La₃IrTe₂ (Fddd); r²SCAN+rVV10; average QTAIM atomic volume of La 23.5 Å^3; average QTAIM atomic volume of Ir 35.3 Å^3; average QTAIM atomic volume of Te 42.2 Å^3
C18H13BrN2O (P-1); r²SCAN+rVV10; number of electrons in occupied 2p states per N atom 3.8; occupied N 2p band center relative to the valence band maximum -5.48 eV; number of electrons in occupied 4p states per Br atom 5.0; occupied Br 4p band center relative to the valence band maximum -3.05 eV
Na2BiIO6 (P21/c); DFT-HSE06; calculated band gap Eg 2.8 eV
ScRh₄CuGa₂ (P4/mmm); DFT-r2SCAN; bulk elastic modulus 197 GPa
Lu₄PuN₅ (I4/mmm); DFT-r2SCAN; magnetization M 0.0 μB/atom
BaRhZnGa (R3m); DFT-r2SCAN; modulus of rigidity 20.2 GPa; elastic modulus (E) 54.6 GPa; Poisson ratio 0.35; density 6.52 g/cm^3; bulk modulus B 59.3 GPa; elastic anisotropy index Aᵁ 2.4
Lu₃SbO₇ (P1̄); DFT-r2SCAN; ΔE_hull 0.0 meV atom⁻¹; cohesive energy (E_coh) 6.42 eV per atom; density 9.05 g/cm^3; DFT+SOC formation energy -3.194 eV per atom
D019 Zr₃Al; DFT-r2SCAN; mean atomic volume 21 Å³ per atom [expt.: Zr3Al (Pm-3m): volume 21.18 Å³/atom (diffraction)]
MgNi₆Al₈ (R3̄); DFT-r2SCAN; resistivity–mean free path product along the worst axis 17.9 ×10⁻¹⁶ Ω m²
Y₂Cu₄AlGe₃ (P4̄m2); DFT-r2SCAN; bulk elastic modulus 111 GPa
FeF₆ (C2/c); r²SCAN+U+rVV10; Fe magnetic moment 3.19 μB
KAg₂PSe₄ (I4̄2m); r²SCAN+rVV10; dE_g/dP -58.8 meV/GPa; calculated derivative of the band gap with respect to ln V 2.00 eV; calculated dE_g^dir/d ln V 5.33 eV; bulk modulus B 34.0 GPa
In₃Bi (P4/mmm); r²SCAN+rVV10; interband ε2 averaged over 800–2500 nm 67
C5H9N2O8Y (C2221); r²SCAN+rVV10; effective mass of electrons 6.30 m₀
BaAu₄Bi₂ (I4/mmm); r²SCAN+rVV10; real part ε1 of the complex permittivity for 633 nm light -5.6; imaginary dielectric function ε2(633 nm) 15
Ba₂Cd₂O₂TeSe (P3m1); DFT-HSE06; calculated band gap Eg 1.8 eV
Pt₆Cu₅Al (Cmmm); DFT-r2SCAN; average QTAIM atomic volume of Pt 17.9 Å^3; average QTAIM atomic volume of Cu 10.1 Å^3; average QTAIM atomic volume of Al 4.7 Å^3
Zr₄TiTe₈ (R3̄m); r²SCAN+rVV10; dNN(Ti–Te) 2.82 Å; dNN(Zr–Te) 2.89 Å
Ni₅V₂O₈(OH)₄ (C2/m); r²SCAN+U; V magnetic moment 0.05 μB
CsMgP (P4/nmm); r²SCAN+rVV10; mean Bader charge on cesium atoms 0.68 e; mean Bader charge on magnesium atoms 1.60 e; mean Bader charge on phosphorus atoms -2.28 e
InSbO4 (Cmmm); DFT-r2SCAN; calculated lowest direct bandgap including spin-orbit interaction 1.42 eV
LaScAl₆ (P6̄m2); DFT-r2SCAN; real part ε1 of the complex permittivity for 633 nm light 1.1; imaginary dielectric function ε2(633 nm) 35
MgSnAsP (Cc); r²SCAN+rVV10; number of electrons in occupied 5s states per Sn atom 1.3; occupied Sn 5s band center relative to the valence band maximum -7.91 eV; number of electrons in occupied 5p states per Sn atom 2.2; number of electrons in occupied 4s states per As atom 1.7; occupied As 4s band center relative to the valence band maximum -10.25 eV; number of electrons in occupied 4p states per As atom 4.1
C₄H₁₂F₃FeN₂O₄S (P1̄); r²SCAN+rVV10; average QTAIM atomic volume of F 13.8 Å^3